First-principles data

formula, space group, system, method, remark, result, measured
TaSi₂C₃, P3m1, -, PW91, doubtful: it includes the strain energy of another functional's geometry, formation energy per atom -0.1 eV per atom, -
AlN, Fm-3m, -3% biaxial strain in the (110) plane, CHGNet 0.3.0 (machine-learned potential), without LO-TO splitting, highest phonon wavenumber at q = 0 (without LO–TO splitting) 461 cm-1, "AlN (F-43m): highest zone-centre phonon = 646 cm⁻¹ (film, infrared spectroscopic ellipsometry)"